First-principles data

Formula, Symmetry, System, Theory, Remark, Result, measured
CsYZnSe3, Cmcm, on the r2SCAN+rVV10 structure, HSE06, -, calculated bandgap energy 3.05 eV, "band gap = 2.29 eV (orthorhombic, single crystal, (001) face)"
inyoite (CaB3O3(OH)5·4H2O), -, -, r²SCAN+D4, -, average volume per atom 8.2 Å³ per atom, -
SnCaSiO5, No. 15, -, PBE+D3, -, ε∞ 3.48, -
Ni3Sn-type Al3La, No. 194, -, PBE0, -, formation enthalpy -0.55 eV per atom, "formation enthalpy = -176 kJ/mol (powder, direct calorimetry)"
Al2SiO6H2, No. 62, -, "r²SCAN, at 300 K with vibrations", -, average volume per atom 8.2 Å³ per atom, -
chalcopyrite GaCuS2, No. 122, -, PBE0, without LO-TO splitting, maximum zone-center phonon frequency (no LO-TO splitting) 367 cm⁻¹, "highest zone-centre phonon = 372 cm⁻¹ (chalcopyrite, Raman spectroscopy)"
C16 NiZr2, -, -, r2SCAN, -, polycrystalline shear modulus G 17.4 GPa; isotropic Young's modulus 49.9 GPa; orientation-averaged Poisson's ratio 0.432; C13 88.8 GPa; C33 161 GPa; C44 24.3 GPa, "C13 = 85.7 GPa (single crystal, 293 K), C33 = 144.8 GPa (single crystal, 293 K), C44 = 23.99 GPa (single crystal, 293 K); NiZr2 (I4/mcm): Young's modulus = 76.82 GPa (polycrystal, film, nanoindentation)"
Zr2Ag, I4/mmm, on the r2SCAN structure, RPA, -, cohesive energy 4.98 eV per atom, -
YTe3, No. 63, -, vdW-DF2, -, average volume per atom 34.1 Å³ per atom, -
NbSe3, No. 11, -, r²SCAN+D4, -, polycrystalline shear modulus G 24.7 GPa; isotropic Young's modulus 61.7 GPa; orientation-averaged Poisson's ratio 0.247; C11 48.4 GPa; C12 15.6 GPa; C13 22.6 GPa, "Young's modulus = 250 GPa (298 K, along chain axis, vibrating reed)"
Cs2Hg3I8, Cm, -, PBE, it relaxed far from the starting structure, average volume per atom 52.6 Å³ per atom, "volume = 45.23 Å³/atom (294 K, diffraction)"
Pt3Nb, No. 11, -, HSEsol, -, formation enthalpy -0.81 eV per atom, -
zircon-type ZrSiO4, -, -, PBE0, -, average volume per atom 10.9 Å³ per atom, volume = 10.88 Å³/atom (diffraction)
CoCO3, R-3c, -, BEEF-vdW, -, polycrystalline shear modulus G 48.4 GPa; isotropic Young's modulus 126 GPa; orientation-averaged Poisson's ratio 0.299; C11 210 GPa; C12 94.3 GPa; C13 60.4 GPa, -
Pb3(B3O7)(NO3), Pnma, -, HSE06, -, average volume per atom 14.0 Å³ per atom, "volume = 13.46 Å³/atom (293 K, diffraction)"
orthorhombic InLaO3, No. 62, -, PBE, -, length of lattice vector a 6.006 Å; lattice constant b 8.340 Å; unit-cell parameter c 5.768 Å, "a = 5.94, b = 8.216, c = 5.723 Å (295 K, diffraction, on the paper's own axes)"